Ca$_{2}$NiCu (space group R3m) / MACE-MPA-0 (machine-learned potential) / B$_{0}$ 24 GPa
SrSm2Al2O7 (space group I4/mmm) / MACE-MPA-0 (machine-learned potential) / B$_{0}$ 174 GPa [experimental value: bulk modulus 159.8 GPa (polycrystal, sound velocity)]
Ti$_{3}$Ru$_{2}$ (space group P4/mmm) / GGA-PBEsol / B$_{0}$ 196 GPa
CaZnSbH (space group R3m) / GGA-PBEsol / B$_{0}$ 47 GPa
CrIrAl$_{2}$ (space group Fm$\bar{3}$m) / GGA-PBEsol / B$_{0}$ 188 GPa
InGa$_{2}$AlO$_{6}$ (space group C2/c) / SevenNet-0 (machine-learned potential) / B$_{0}$ 156 GPa
Nb$_{4}$GaC$_{3}$ (space group P6$_{3}$/mmc) / PET-OMAD-S (machine-learned potential) / B$_{0}$ 201 GPa
Cd5Hg3Te8 (space group P-4) / HSEsol / B$_{0}$ 45 GPa
Zr6C2O (space group Pnnm) / SevenNet-l3i5 (machine-learned potential) / B$_{0}$ 135 GPa
Y6Cu6Te2Se (space group P-62m) / PET-OMAD-S (machine-learned potential) / B$_{0}$ 72 GPa
rock-salt PbTe (space group Fm-3m) / PET-OMat-S (machine-learned potential) / B$_{0}$ 37 GPa [experimental value: bulk modulus 41.1 GPa (303 K)]
Mg3Zn4Cd2Se9 (space group Cm) / PET-MAD-S 1.6 (machine-learned potential) / B$_{0}$ 53 GPa
GaBSi$_{4}$P$_{2}$ (space group I$\bar{4}$) / HSE06 / B$_{0}$ 105 GPa
Fe (space group Fm$\bar{3}$m) / EAM (force field) / B$_{0}$ 52 GPa [experimental value: Fe (α, Im-3m): bulk modulus 168 GPa (300 K)]
Cu$_{3}$In (space group Immm) / GGA-PBEsol / B$_{0}$ 134 GPa
MgCd$_{4}$Se$_{2}$Te$_{3}$ (space group Cm) / MACE-MPA-0+D3(BJ) (machine-learned potential) / B$_{0}$ 42 GPa